Simulation summary

We ran DFT-PBEsol on V2RhNi (space group P4/mmm) and found that its bulk modulus is 238 GPa.
When SrCd4Ge3 (space group P4/mmm) is calculated with DFT (r2SCAN), the bulk modulus is 55 GPa.
When the Ta-Nb compound Ta$_{4}$Nb$_{5}$ (space group No. 164) is calculated with SevenNet-0 (machine-learned potential), the bulk modulus is 185 GPa.
When NbAs$_{2}$ (niobium diarsenide) (space group No. 205) is calculated with MACE-MPA-0 (machine-learned potential) (remark: doubtful: the cell is unstable against strain in DFT), the bulk modulus is 90 GPa.
When face-centered cubic rhodium metal is calculated with DFT-PBEsol (remark: doubtful), the bulk modulus is 297 GPa. Experiment gives it a bulk modulus of 270.4 GPa (measurement temperature between 1 and 300 K).
When the Ta-Rh-Cu compound TaRhCu$_{4}$ (space group No. 216) is calculated with optB88-vdW, the bulk modulus is 207 GPa.
We ran EAM (force field) on the Ta-W-Mo compound Ta$_{4}$WMo$_{3}$ (space group No. 12) and found that its bulk modulus is 223 GPa.
We ran HSE06+D3 on InS (indium monosulfide) (space group No. 164) and found that its bulk modulus is 24 GPa.
When TiCo2P2 (space group I4/mmm) is calculated with MACE-MPA-0 (machine-learned potential), the bulk modulus is 207 GPa.
We ran PET-OMat-S (machine-learned potential) on Ba1 Mo1 O6 P1 (space group No. 149) and found that its bulk modulus is 106 GPa.
We ran DFT-PBEsol on Cd8 Se1 Te7 (space group No. 25) (keeping the Hg$_{8}$SeTe$_{7}$ lattice) and found that its bulk modulus is 40 GPa.
We ran DFT-PBEsol on Hf4Ru5Ga (space group P4/mmm) and found that its bulk modulus is 214 GPa.
When SnO$_{2}$ (stannic oxide) (space group No. 122) is calculated with hybrid DFT (HSE06), the bulk modulus is 16 GPa. In the lab, SnO2 (P42/mnm) shows a bulk modulus of 212.3 GPa (single crystal, 298 K, ultrasonic pulse superposition).
When the V-Ni compound VNi$_{3}$ (space group No. 194) is calculated with PET-OMat-S (machine-learned potential), the bulk modulus is 209 GPa.
We ran DFT-PBEsol on zinc bromide (ZnBr$_{3}$) (space group No. 5) (keeping the CdBr$_{3}$ lattice) and found that its bulk modulus is 2 GPa.
When the Ta-Nb-W compound TaNbW$_{6}$ (space group No. 38) is calculated with PET-OMAD-S (machine-learned potential), the bulk modulus is 262 GPa.
When the Ta-Nb compound Ta$_{3}$Nb$_{4}$ (space group No. 160) is calculated with SevenNet-0 (machine-learned potential), the bulk modulus is 183 GPa.
When CrTa4NbB6 (space group P2/m) is calculated with DFT (r2SCAN), the bulk modulus is 256 GPa.
We ran HSE06+D3 on Hf1 S4 Se1 (space group No. 10) and found that its bulk modulus is 30 GPa.
When AlB2-type tantalum diboride (space group No. 191) (keeping the MoB$_{2}$ lattice) is calculated with DFT-PBEsol, the bulk modulus is 382 GPa. In experiments on TaB2 (AlB2-type hexagonal, P6/mmm), the bulk modulus is 336.3 GPa (powder, equation of state from high-pressure X-ray diffraction).
When cesium silver gold sulfide (Cs$_{2}$AgAuS$_{2}$) (space group No. 187) is calculated with vdW-DF3-opt1, the bulk modulus is 40 GPa.
We ran DFT-PBEsol on ScAuPd4 (space group F-43m) and found that its bulk modulus is 169 GPa.
When barium thallium phosphide (Ba$_{3}$Tl$_{2}$P$_{4}$) (space group No. 15) is calculated with SevenNet-0 (machine-learned potential), the bulk modulus is 28 GPa.
We ran PET-OMat-S (machine-learned potential) on the Hf-Zr-Zn compound HfZr$_{4}$Zn$_{5}$ (space group No. 123) and found that its bulk modulus is 106 GPa.